Formula	Space group	Method	Computed bandgap [eV]	measured
Mg₃Si(BO₃)₂(CO₃)₂	#5	HSE06	6.30	-
TiNb₂C₃	#164	r2SCAN	0.00	-
Zn2PN3	Cmc21	DD-RSH-CAM with spin-orbit coupling	4.86	band gap 3.8 eV (powder, 295 K, diffuse reflectance)
ZnGeN₂	#26	HSE06	2.75	ZnGeN2 (orthorhombic, Pna21): band gap 3.3 eV (direct)
AgBS₂	#46	HSE06	2.05	-
Be₆Si₅O₁₂	#217	HSE06	6.14	-
LuHfHO₃	#160	r2SCAN	4.27	-
Mg₃Cd₅SbN	#8	r2SCAN	0.00	-
MgPt₃O₆	#12	HSE06	2.47	-
W₂ReTc	#131	r2SCAN	0.00	-
Mg₃HgSe₄	#215	HSE06	2.30	-
AgHg₂GaS₄	#31	TASK	1.23	-